First-principles data

1. Li2CrF6 [P21/c]: r²SCAN+U highest phonon frequency 717 cm-1, highest longitudinal phonon frequency at gamma 717 cm-1, mean phonon frequency 328 cm-1, Debye temperature of the mean phonon frequency 628 K, widest phonon gap 15 cm-1, zero point energy 60.9 meV/atom
2. Bi2ZnF12 [P-1]: r²SCAN+rVV10 highest phonon frequency 616 cm-1, highest longitudinal phonon frequency at gamma 616 cm-1, mean phonon frequency 268 cm-1, Debye temperature of the mean phonon frequency 515 K, widest phonon gap 101 cm-1, zero point energy 49.9 meV/atom
3. monoclinic IrSb$_3$S$_6$ [P2$_1$/m, monoclinic]: r²SCAN+rVV10 highest phonon frequency 364 cm-1, mean phonon frequency 196 cm-1, Debye temperature of the mean phonon frequency 377 K, widest phonon gap 8 cm-1, zero point energy 36.5 meV/atom, isochoric specific heat at 298 K 0.304 J/(g K)
4. chalcopyrite CuBSe$_2$: DFT-r2SCAN highest phonon frequency 626 cm-1, highest longitudinal phonon frequency at gamma 595 cm-1, mean phonon frequency 259 cm-1, Debye temperature of the mean phonon frequency 498 K, widest phonon gap 226 cm-1, zero point energy 48.3 meV/atom
5. hexagonal SrAgAs [P$\bar{6}$2m, hexagonal]: DFT-r2SCAN (remark: may be too low, without LO-TO splitting) highest phonon frequency 179 cm-1
6. In2TeS2 [I41md]: r²SCAN+rVV10 highest phonon frequency 349 cm-1, mean phonon frequency 166 cm-1, Debye temperature of the mean phonon frequency 319 K, widest phonon gap 48 cm-1, zero point energy 31.0 meV/atom, isochoric specific heat at 298 K 0.275 J/(g K)
7. pyrochlore Sm$_2$Tc$_2$O$_7$: DFT-r2SCAN highest phonon frequency 737 cm-1, mean phonon frequency 340 cm-1, Debye temperature of the mean phonon frequency 653 K, widest phonon gap 45 cm-1, zero point energy 63.3 meV/atom, isochoric specific heat at 298 K 0.352 J/(g K)
8. monoclinic Nd$_2$NiMnO$_6$ [P2$_1$/c, monoclinic]: r²SCAN+U highest phonon frequency 674 cm-1, highest longitudinal phonon frequency at gamma 653 cm-1, mean phonon frequency 339 cm-1, Debye temperature of the mean phonon frequency 651 K, widest phonon gap 24 cm-1, zero point energy 63.1 meV/atom
9. rhombohedral La$_2$OSeF$_2$ [R$\bar{3}$m, rhombohedral]: DFT-r2SCAN highest phonon frequency 536 cm-1, highest longitudinal phonon frequency at gamma 536 cm-1, mean phonon frequency 211 cm-1, Debye temperature of the mean phonon frequency 405 K, widest phonon gap 9 cm-1, zero point energy 39.2 meV/atom
10. tetragonal Na$_5$Tb$_4$Si$_4$O$_{16}$F [I$\bar{4}$, tetragonal]: DFT-r2SCAN highest phonon frequency 1040 cm-1, highest longitudinal phonon frequency at gamma 1038 cm-1, mean phonon frequency 387 cm-1, Debye temperature of the mean phonon frequency 742 K, widest phonon gap 282 cm-1, zero point energy 71.9 meV/atom
11. Tb2GeB2O8 [Pbcn]: DFT-r2SCAN highest phonon frequency 1154 cm-1, mean phonon frequency 495 cm-1, Debye temperature of the mean phonon frequency 950 K, widest phonon gap 34 cm-1, zero point energy 92.1 meV/atom, isochoric specific heat at 298 K 0.382 J/(g K)
12. trigonal BaMnRuO$_6$ [P312, trigonal]: r²SCAN+U (remark: has imaginary modes; may be too low, without LO-TO splitting) highest phonon frequency 713 cm-1
13. tetragonal Sr$_3$Te$_2$S [I4/mmm, tetragonal]: r²SCAN+rVV10 highest phonon frequency 257 cm-1, highest longitudinal phonon frequency at gamma 257 cm-1, mean phonon frequency 113 cm-1, Debye temperature of the mean phonon frequency 217 K, widest phonon gap 6 cm-1, zero point energy 21.0 meV/atom
14. orthorhombic TlTaWO$_6$ [Ima2, orthorhombic]: DFT-r2SCAN highest phonon frequency 982 cm-1, highest longitudinal phonon frequency at gamma 982 cm-1, mean phonon frequency 344 cm-1, Debye temperature of the mean phonon frequency 660 K, widest phonon gap 0 cm-1, zero point energy 64.0 meV/atom
15. triclinic SrBiVO$_5$ [P$\bar{1}$, triclinic]: DFT-r2SCAN highest phonon frequency 917 cm-1, highest longitudinal phonon frequency at gamma 917 cm-1, mean phonon frequency 335 cm-1, Debye temperature of the mean phonon frequency 643 K, widest phonon gap 158 cm-1, zero point energy 62.3 meV/atom
16. half-Heusler ZrNiGe [F$\bar{4}$3m, cubic]: DFT-r2SCAN highest phonon frequency 279 cm-1, highest longitudinal phonon frequency at gamma 279 cm-1, mean phonon frequency 195 cm-1, Debye temperature of the mean phonon frequency 374 K, widest phonon gap 0 cm-1, zero point energy 36.2 meV/atom
17. cubic BaBiO$_3$ [Fm$\bar{3}$m, cubic]: DFT-r2SCAN (remark: has imaginary modes; may be too low, without LO-TO splitting) highest phonon frequency 587 cm-1
18. triclinic SrAg$_2$BiF$_8$ [P$\bar{1}$, triclinic]: DFT-r2SCAN (remark: has imaginary modes; may be too low, without LO-TO splitting) highest phonon frequency 411 cm-1
19. tetragonal BaNdCuO$_2$(BO$_3$) [P4bm, tetragonal]: DFT-r2SCAN highest phonon frequency 1324 cm-1, highest longitudinal phonon frequency at gamma 1318 cm-1, mean phonon frequency 382 cm-1, Debye temperature of the mean phonon frequency 732 K, widest phonon gap 282 cm-1, zero point energy 71.0 meV/atom
20. hexagonal WSe$_2$ [P$\bar{6}$m2, hexagonal]: r²SCAN+rVV10 highest phonon frequency 311 cm-1, mean phonon frequency 190 cm-1, Debye temperature of the mean phonon frequency 364 K, widest phonon gap 35 cm-1, zero point energy 35.3 meV/atom, isochoric specific heat at 298 K 0.203 J/(g K); vs experimental value: WSe2 (P63/mmc): Debye temperature 235 K (polycrystal, calorimetric, relaxation calorimetry)
21. trigonal LaAlIrO$_6$ [P$\bar{3}$1c, trigonal]: DFT-r2SCAN highest phonon frequency 748 cm-1, mean phonon frequency 381 cm-1, Debye temperature of the mean phonon frequency 730 K, widest phonon gap 43 cm-1, zero point energy 70.8 meV/atom, isochoric specific heat at 298 K 0.365 J/(g K)
22. orthorhombic Zn$_3$V$_2$O$_8$ [Cmce, orthorhombic]: DFT-r2SCAN highest phonon frequency 930 cm-1, highest longitudinal phonon frequency at gamma 929 cm-1, mean phonon frequency 371 cm-1, Debye temperature of the mean phonon frequency 711 K, widest phonon gap 145 cm-1, zero point energy 68.9 meV/atom
23. monoclinic Gd$_2$Zr$_2$O$_7$ [C2/m, monoclinic]: DFT-r2SCAN highest phonon frequency 881 cm-1, highest longitudinal phonon frequency at gamma 881 cm-1, mean phonon frequency 322 cm-1, Debye temperature of the mean phonon frequency 618 K, widest phonon gap 65 cm-1, zero point energy 60.0 meV/atom; vs experimental value: Gd2Zr2O7 (Fd-3m): Debye temperature 513 K
24. cubic spinel ZnGa$_2$O$_4$: DFT-r2SCAN highest phonon frequency 709 cm-1, mean phonon frequency 372 cm-1, Debye temperature of the mean phonon frequency 714 K, widest phonon gap 16 cm-1, zero point energy 69.2 meV/atom, isochoric specific heat at 298 K 0.489 J/(g K)